Calculated properties

Crystal, Space group, System, lab value, Theory, Calculated direct band gap [eV]
Lu2CCl2, P-3m1, on the lattice of Sc2CCl2, -, rVV10, 0.666
ZnMgO2, "P3m1, no. 156", -, "ZnMgO2 (alloy, P63mc): band gap 4.5 eV (film)", HSE06@PBE, 3.599
Ga6Ba4O12S, "I-43m, no. 217", -, -, AM05, 2.235
MgCdS2, "Cmc21, no. 36", -, -, MVS, 2.398
chalcopyrite zinc tin diphosphide, "I-42d, no. 122", +1% biaxial strain in the (110) plane, unstrained ZnSnP2 (I-42d): band gap 1.45 eV (298 K), r2SCAN meta-GGA, 1.111
InPbCsCl6, "P312, no. 149", "+1.5% biaxial strain in the (0001) plane, other dimensions held", -, mTASK, 5.153
B7NAs6, I-4m2, -, -, AK13, 0.958
ScGaInYN4, Pm, -, -, r2SCAN meta-GGA, 2.248
Tl3ZnAsSe4, "P1, no. 1", +1% biaxial strain in the (001) plane, -, PBEsol+D3(BJ), 0.194
RbMg4Sb3, P4/mmm, +0.5% uniaxial strain along [001], -, DFT (PBEsol), 1.025
Ge3Si3N8, "R3, no. 146", -, -, LC-ωPBE, 10.72
C8H8Br4, "P21/c, no. 14", -, -, mBEEF, 4.023
TiHf3O8, "Pmmm, no. 47", at 4.5 GPa, -, rev-vdW-DF2, 1.661
Pb2Sn2SSe3, "P3m1, no. 156", at 1.5 GPa, -, HSE06 hybrid DFT, 1.133
In7Te10, R32, at 3 GPa, -, CAM-B3LYP, 4.335
Hg3MgS4, "R3m, no. 160", +0.8% biaxial strain in the (0001) plane, -, GW (G0W0 from r2SCAN), 0.718
MnAlGe (manganese aluminum germanide), "I4mm, no. 107", -, -, HSE06 hybrid DFT, 2.091
PtLa4O8, "Cmmm, no. 65", -, -, PBE0, 4.398
C4H11NO2Se, "Pmn21, no. 31", -, -, evGW@r2SCAN, 8.076
S, P-1, at 0.5 GPa, -, HSE12s, 3.287
PdNiK4Te4, "C2/m, no. 12", -, -, r2SCAN meta-GGA, 0.815
MgGaF5, C2/c, -, -, r2SCAN meta-GGA, 6.266
rhombohedral AlBiO3, "R3c, no. 161", "+2% biaxial strain in the (10-10) plane, other dimensions held", -, GW (G0W0 from HSE06), 4.503
C2H4N2Te2, "P21/c, no. 14", on the lattice of C2H4N2Se2, -, r2SCAN meta-GGA, 1.097